Calculated properties

| Crystal | Symmetry | Case | Theory | Remark | Volume [Å³ per atom] | experimental value |
|---|---|---|---|---|---|---|
| monoclinic Sc8Te7S5 | C2 | - | MACE-MPA-0 (machine-learned potential) | - | 26.7 | - |
| tetragonal LiLa2AuO2Te2 | P-4m2 | under biaxial strain of -0.75% in the (001) plane | MACE-MPA-0 (machine-learned potential) | - | 21.7 | - |
| Ti3Fe2Ga3 | P-62m | - | BEEF-vdW | - | 14.6 | - |
| tetragonal Y2Zn | I4/mcm | - | r2SCAN+rVV10+SOC | - | 26.7 | - |
| MoSi2-type Au2Al | I4/mmm | +1% biaxial strain in the (110) plane | LDA | - | 16.0 | - |
| monoclinic GeSiCSn | Cc | at p = 2.5 GPa | GGA-PBEsol | - | 17.3 | - |
| tetragonal Au2AgZn | P4/mmm | at p = 12 GPa | MS-B86bl | - | 15.1 | - |
| monoclinic TeSe3O8 | Pm | - | rVV10 | - | 14.9 | - |
| orthorhombic ZrMo2O8 | - | - | GGA-PBEsol | - | 18.0 | volume 17.87 Å³/atom (diffraction) |
| tetragonal LaRu2GeP | I4mm | under biaxial strain of -1% in the (001) plane | vdW-DF-C09 | - | 17.4 | - |
| MnGa2S4 | I-4 | +1.5% biaxial strain in the (001) plane | HSE06 | - | 22.6 | unstrained MnGa2S4 (C2/c): volume 20.77 Å³/atom (diffraction) |
| VPd3 | Pm-3m | +2.25% uniaxial strain along [111] | HISS | not the ground state; doubtful | 15.6 | unstrained VPd3 (I4/mmm): volume 14.34 Å³/atom (diffraction) |
| MoTe2 | P-6m2 | +1% biaxial strain in the (0001) plane | rev-vdW-DF2 | - | 28.8 | unstrained MoTe2 (P63/mmc): volume 24.96 Å³/atom (diffraction) |
| rhombohedral CNH6F | R3m | - | PET-OMAD-S+D3(BJ) (machine-learned potential) | - | 8.0 | - |
| In3Al2As4Sb | R3m | - | r²SCAN | - | 27.4 | - |
| trigonal Hf4TiS6Se4 | P3m1 | +0.5% [1-100] uniaxial strain | r2SCAN+D3(BJ) | - | 22.9 | - |
| Cr3Si-type Nb3Rh | - | +1% [110] uniaxial strain | GGA-PBEsol | - | 16.7 | unstrained Nb3Rh (Pm-3n): volume 16.73 Å³/atom (diffraction) |
| tetragonal Sc2RuIn | P4/mmm | at p = 1 GPa | HSE06 | - | 19.0 | Sc2RuIn (P4/mmm) at ambient pressure: volume 19.23 Å³/atom (293 K, diffraction) |
| rhombohedral Sc2SeP | R-3m | - | r²SCAN | - | 19.6 | - |
| orthorhombic IrAlO4 | Cmmm | - | WC | - | 9.8 | - |
| monoclinic Co2NiSi3P6 | C2 | - | MACE-MPA-0 (machine-learned potential) | - | 16.5 | - |
| orthorhombic BAlAs2 | Pmm2 | under biaxial strain of -3% in the (001) plane | SCAN+rVV10 | - | 17.2 | - |
| BeCdGe2P4 | I-4 | - | r²SCAN | - | 19.9 | - |
| orthorhombic Ti2RuSi2 | Immm | under biaxial strain of +0.8% in the (001) plane | HSE06 | - | 14.7 | - |
| tetragonal InSn3 | I4/mmm | - | MACE-MPA-0 (machine-learned potential) | - | 27.5 | - |
| triclinic TiNbSi4 | P-1 | - | GGA-PBEsol | - | 14.3 | - |
| PtS | P42/mmc | - | revTPSS | - | 18.6 | volume 18.36 Å³/atom (diffraction) |
| hexagonal TiMoAlN | P-6m2 | - | LDA | - | 12.7 | - |
| tetragonal RbNaCd2P2 | P4mm | - | GGA-PBEsol | - | 25.2 | - |
| orthorhombic Be2Hg2STe3 | Pmm2 | - | r²SCAN | - | 26.2 | - |
| Heusler HfPd2Sn | Fm-3m | - | vdW-DF3-opt2 | - | 17.6 | - |
| rhombohedral Sr2LaNbO6 | R-3 | - | WC | - | 15.1 | - |